{"compound": "Ba2Bi", "space_group": "I4/mmm, No. 139", "method": "WC", "electronic DOS in a window of about ±0.4 eV centered on the Fermi energy [states/eV per atom]": 0.679}
{"compound": "wurtzite magnesium monoxide", "method": "rigid-ion Morse (force field)", "atomic volume [A^3/atom]": 12, "lab value": "MgO (Fm-3m): volume = 9.35 Å³/atom (300 K, diffraction)"}
{"compound": "ordered Zr0.5Ti0.5Si0.5Ge0.5", "space_group": "P21, No. 4", "system": "m/n superlattice, m = 2, n = 2", "method": "AM05", "remark": "doubtful: it includes the strain energy of another functional's geometry", "formation enthalpy [eV per atom]": -0.9}
{"compound": "carbon", "system": "two-dimensional structure, bilayer, parallel stacking, C over C", "method": "PBE", "remark": "doubtful", "WF [eV]": 4.3}